Computed values

In experiments on NbB2 (P6/mmm), the Debye temperature is 846 K (polycrystal, calorimetric, low-temperature specific heat). Calculations on AlB2-type NbB₂ with DFT (PBEsol) yield a ΘD (elastic) of 885.2 K. With DFT (PBEsol), we obtain for tetragonal Zr₂NbCN₂ (space group I4mm) a formation energy from the elements of -1.38 eV atom⁻¹. Calculations on rhombohedral BAlN₂ (space group R3m) with DFT (PBEsol) yield a calculated density of 3.332 g/cm³, a ⟨dNN⟩ of 1.642 Å, an a-axis length of 2.847 Å, a unit-cell edge length c of 14.02 Å and a ⟨d⟩ from the B site to its 4 NNs of 1.674 Å. Calculations on rhombohedral WMoN (space group R3m) with DFT (PBE) yield a formation energy from the elements of -0.18 eV atom⁻¹.